{"formula": "Ba2CdB2O6", "sg": "R-3m, no. 166", "case": "lattice parameters set to Ba2MgB2O6 values", "xc": "HSE06", "calculated band gap Eg [eV]": 5.57}
{"formula": "Mg3Hg3Se5Te", "sg": "P3m1, no. 156", "xc": "MACE-MPA-0 (machine-learned potential)", "mean atomic volume [Å3/atom]": 30.1}
{"formula": "Mg12Ag2AlGa", "sg": "Cmmm, no. 65", "case": "ε_biax = -1% in the (001) plane", "xc": "PBEsol", "mean atomic volume [Å3/atom]": 20.3}
{"formula": "Ba2HfSTe2Se", "sg": "Immm", "case": "+1.6% biaxial strain in the (010) plane", "xc": "GLLB-SC", "calculated smallest direct gap [eV]": 1.000}
{"formula": "HgCr2O4", "sg": "I41/amd, no. 141", "case": "ε_biax = -3% in the (100) plane", "xc": "HISS", "net magnetic moment μ [Bohr magnetons per atom]": 0.00}
{"formula": "Pb2Ti4O9F2", "sg": "C2/m, no. 12", "case": "ε_biax = +1% in the (010) plane", "xc": "PBEsol", "hole effective mass (harmonic mean over directions) [m₀]": 2.571, "E(ε) − E(0) [meV atom⁻¹]": 0.787, "mean biaxial stress (tension positive) [GPa]": 1.698}
{"formula": "ordered NiS0.5Se0.5", "sg": "P-4m2, no. 115", "xc": "r²SCAN", "mean atomic volume [Å3/atom]": 17.0}
{"formula": "Sn3Si6C", "sg": "Imm2, no. 44", "xc": "r²SCAN", "mean atomic volume [Å3/atom]": 21.8}
{"formula": "LiNbIrAl", "sg": "P-42m, no. 111", "xc": "SCAN", "remark": "doubtful: it includes the strain energy of another functional's geometry", "E_f [eV per atom]": -0.70}
{"formula": "Cs2ZnGeSe4", "sg": "P4/nbm", "xc": "PBEsol", "calculated band gap Eg [eV]": 1.15}
{"formula": "ordered PbSe0.8Te0.2", "sg": "P3m1, no. 156", "xc": "PBEsol", "calculated smallest direct gap [eV]": 0.667}
{"formula": "Sn3SeTe2", "sg": "C2/c, no. 15", "xc": "vdW-DF2", "remark": "doubtful: it includes the strain energy of another functional's geometry", "E_f [eV per atom]": -0.29}
{"formula": "Ge10Sn3SiC2", "sg": "Cm, no. 8", "xc": "WC", "calculated band gap Eg [eV]": 0.00}
{"formula": "WPt5", "sg": "P4/mmm, no. 123", "xc": "MACE-MPA-0 (machine-learned potential)", "mean atomic volume [Å3/atom]": 15.7}
{"formula": "C4H5N3Se", "sg": "P-1, no. 2", "case": "P = 3 GPa", "xc": "r2SCAN+D3(BJ)", "remark": "without LO-TO splitting", "highest optical phonon frequency at Γ [cm-1]": 3243}
{"formula": "RuInO4", "sg": "P21/c, no. 14", "xc": "MACE-MPA-0 (machine-learned potential)", "softest optical mode frequency at q = 0 (negative if unstable) [cm-1]": 84.84}
{"formula": "Sc8C2N2Se3S", "sg": "C2/m", "xc": "PBEsol", "E_f [eV per atom]": -1.59}
{"formula": "MgAuAs", "sg": "P63/mmc, no. 194", "xc": "r²SCAN", "mean atomic volume [Å3/atom]": 19.8}
{"formula": "La2AgHg", "sg": "Fm-3m, no. 225", "xc": "r2SCAN+rVV10", "mean atomic volume [Å3/atom]": 28.3}
{"formula": "Pb3Mg3Se2Te4", "sg": "Cm", "xc": "r²SCAN", "calculated band gap Eg [eV]": 1.51}
{"formula": "VNiSi", "sg": "Pnma, no. 62", "case": "ε_biax = -2% in the (010) plane", "xc": "PET-OMat-S (machine-learned potential)", "E(ε) − E(0) [meV atom⁻¹]": 9.157, "mean biaxial stress (tension positive) [GPa]": -6.098}
{"formula": "ZnO", "sg": "P3m1, no. 156", "case": "ε_biax = +2.4% in the (0001) plane", "xc": "PBEsol", "mean atomic volume [Å3/atom]": 12.1, "measured": "unstrained ZnO (P63mc): volume = 11.90 Å³/atom (293 K, diffraction)"}
{"formula": "Nb2Co3Mo", "sg": "R-3m, no. 166", "xc": "r²SCAN", "theoretical density [g/cm3]": 9.357, "average nearest-neighbor distance [Å]": 2.548, "length of lattice vector a [Å]": 4.909, "unit-cell edge length c [Å]": 11.70, "⟨d⟩ from the Co site to its 6 NNs [Å]": 2.440}
{"formula": "Cs2Mg2KTlTe4", "sg": "Cm", "xc": "HSE06", "calculated band gap Eg [eV]": 2.34}
{"formula": "NaSrSbCl6", "sg": "P312, no. 149", "xc": "LDA", "hole effective mass (harmonic mean over directions) [m₀]": 1.290}
{"formula": "D03 Cu3Al", "xc": "WC", "DOS within ~0.2 eV of EF [states/eV per atom]": 0.267, "average band velocity magnitude at EF [10⁵ m/s]": 11.76}
{"formula": "In7P3As3Sb", "sg": "Imm2, no. 44", "case": "shear strain of +1.12% between the [100] and [001] directions", "xc": "HSE06", "calculated band gap Eg [eV]": 0.51}
{"formula": "PtCu", "sg": "Pm-3m", "xc": "LDA", "DOS within ~0.2 eV of EF [states/eV per atom]": 1.266, "average band velocity magnitude at EF [10⁵ m/s]": 2.938}
{"formula": "Ag5Zn3", "sg": "Amm2, no. 38", "xc": "r²SCAN", "calculated band gap Eg [eV]": 0.00}
{"formula": "Co3Au3Ag2", "sg": "Pm, no. 6", "case": "lattice parameters set to Co3Au3In2 values", "xc": "HSE06", "net magnetic moment μ [Bohr magnetons per atom]": 0.00}
{"formula": "Rh3Ni5", "sg": "I-4m2", "xc": "PBEsol", "DOS within ~0.2 eV of EF [states/eV per atom]": 1.672, "spin polarisation in the vicinity of the Fermi level [%]": -25.36, "Hill-averaged shear modulus GH [GPa]": 110.0, "Hill-averaged Young's modulus [GPa]": 286.5, "elastic stiffness c11 [GPa]": 326.8, "elastic stiffness c12 [GPa]": 202.0}
{"formula": "ordered Y2Se0.5Te2.5", "sg": "C2/m, no. 12", "case": "ε_biax = +2.4% in the (010) plane", "xc": "HSE06", "calculated band gap Eg [eV]": 0.41}